{"compound": "Ga₄GeSb₂Se", "space_group": "I4̄2m, tetragonal", "method": "r2SCAN+rVV10", "cell volume per atom [Å3/atom]": 26}
{"compound": "Nb₃Mo₃Al₂", "space_group": "R32, rhombohedral", "method": "r2SCAN meta-GGA", "cell volume per atom [Å3/atom]": 16}
{"compound": "NiAuBi4", "space_group": "C2/c", "method": "r2SCAN+rVV10", "cell volume per atom [Å3/atom]": 25}
{"compound": "Tb₃Ru₄Al₁₂", "space_group": "P6₃/mmc, hexagonal", "method": "r2SCAN meta-GGA", "cell volume per atom [Å3/atom]": 17}
{"compound": "Bi2IrO6", "space_group": "P42/mnm", "method": "r2SCAN meta-GGA", "cell volume per atom [Å3/atom]": 14}
{"compound": "K2Na2P2S6", "space_group": "C2/m", "method": "r2SCAN+rVV10", "cell volume per atom [Å3/atom]": 25}
{"compound": "Ba₂Pt₄CuIn₃", "space_group": "P4̄m2, tetragonal", "method": "r2SCAN meta-GGA", "cell volume per atom [Å3/atom]": 23}
{"compound": "Nd2CuO4", "space_group": "Cmce", "method": "r2SCAN meta-GGA", "cell volume per atom [Å3/atom]": 13, "measured": "Nd2CuO4 (I4/mmm): volume 13.57 Å³/atom (293 K, diffraction)"}